CrFe4 (C2/m), +3.6% uniaxial strain along [001] by GGA-PBEsol (remark: doubtful) -> net magnetic moment 1.63 μB/atom
barium hafnium ruthenium oxide (Ba2HfRuO6) (P4/mmm), +1.6% equibiaxial strain in (001) by HSE03 (remark: not the ground state; doubtful: the k-mesh, or the interpolation on it, may be too coarse) -> net magnetic moment 0.21 μB/atom
Co (Fm-3m) by WC -> net magnetic moment 1.61 μB/atom; vs observed: saturation moment per atom 1.74 μB (fcc, saturation magnetization)
weberite Na$_{2}$CoFeF$_{7}$ (Imma) by r²SCAN -> net magnetic moment 0.18 μB/atom; vs observed: saturation moment per atom 0.109 μB (weberite type)
cubic TaNbCo$_{4}$ (F$\bar{4}$3m), ferromagnetic by GGA-PBEsol -> net magnetic moment 0.00 μB/atom
L12 Pt$_{3}$Ni by rSCAN (remark: doubtful) -> net magnetic moment 0.43 μB/atom
orthorhombic CsPdNiF$_{5}$ (Imma) by PBE+U -> net magnetic moment 0.00 μB/atom
KMnCO3F (P-6m2) by LDA (remark: not the ground state) -> net magnetic moment 0.71 μB/atom
Zr3Mo2CrN6 (P3m1) by GGA-PBE (remark: not the ground state) -> net magnetic moment 0.18 μB/atom
CuV3O7 (R-3) by r²SCAN -> net magnetic moment 0.18 μB/atom
monoclinic MoCrSb$_{4}$ (P2/m) by revTPSS -> net magnetic moment 0.00 μB/atom
orthorhombic RuNbO$_{4}$ (Cmmm), +2.25% shear, axes [100] and [010] by GGA-PBEsol -> net magnetic moment 0.16 μB/atom
BaV4Ag3O12 (Im-3) by r²SCAN -> net magnetic moment 0.05 μB/atom
cubic SrCo$_{3}$Ru$_{4}$O$_{12}$ (Im$\bar{3}$) by PBE+U -> net magnetic moment 0.05 μB/atom
tetragonal FeCoPt$_{2}$ (I$\bar{4}$m2) by AM05 -> net magnetic moment 1.36 μB/atom
cubic CsLaFeTaO$_{6}$ (F$\bar{4}$3m) by r²SCAN -> net magnetic moment 0.50 μB/atom
4H-SrMnO$_{3}$ (P6$_{3}$/mmc) by LAK (remark: not the ground state) -> net magnetic moment 0.60 μB/atom
L10 NiPt (P4/mmm) by TPSS -> net magnetic moment 0.56 μB/atom; vs observed: Ni0.5Pt0.5 (alloy, Fm-3m): saturation moment per atom 0.22 μB (average moment per atom)
D03 Fe$_{3}$Ga by MS2 -> net magnetic moment 1.76 μB/atom
orthorhombic Fe$_{5}$Pt$_{2}$Ni$_{4}$Ag (Pmm2) by TPSS -> net magnetic moment 1.41 μB/atom
4H-BaMnO3 (P63/mmc), +3% biaxial strain in the (11-20) plane, other dimensions held by GGA-PBEsol (remark: not the ground state) -> net magnetic moment 0.60 μB/atom
tetragonal MnFePd$_{3}$Ni$_{3}$ (P$\bar{4}$m2) by revTPSS -> net magnetic moment 1.24 μB/atom
L12 CuNi$_{3}$ by GGA-PBEsol -> net magnetic moment 0.36 μB/atom
Bi2FeAlO6 (C2/m), at 8 GPa by PBE+U (remark: doubtful: the result may owe much to the strain of another method's geometry) -> net magnetic moment 0.50 μB/atom
rhombohedral Mn$_{3}$FeGe$_{4}$ (R3), at p = 4 GPa by r²SCAN -> net magnetic moment 1.11 μB/atom
CoZn (P-6m2) by GGA-PBE -> net magnetic moment 0.66 μB/atom
tetragonal Cu$_{2}$HfVO$_{4}$ (P4/mmm) by LAK -> net magnetic moment 0.35 μB/atom
orthorhombic Cr$_{2}$NbN$_{3}$ (Immm) by vdW-DF-cx -> net magnetic moment 0.74 μB/atom
orthorhombic CaIrO$_{3}$ (Cmcm), (001)-plane biaxial strain: +1.6% by PW91 -> net magnetic moment 0.10 μB/atom; vs observed: unstrained CaIrO3 (Cmcm): saturation moment per atom 0.008 μB (polycrystal, 5 K, SQUID magnetometry)
rhombohedral Cr$_{2}$Pt$_{2}$SnSb (R3m) by SCAN (remark: not the ground state) -> net magnetic moment 1.09 μB/atom
cubic In$_{2}$Os$_{2}$O$_{7}$ (Fd$\bar{3}$m), using the Bi$_{2}$Os$_{2}$O$_{7}$ cell parameters by r²SCAN -> net magnetic moment 0.36 μB/atom
cubic CeCuBi (F$\bar{4}$3m) by GGA-PBEsol -> net magnetic moment 0.06 μB/atom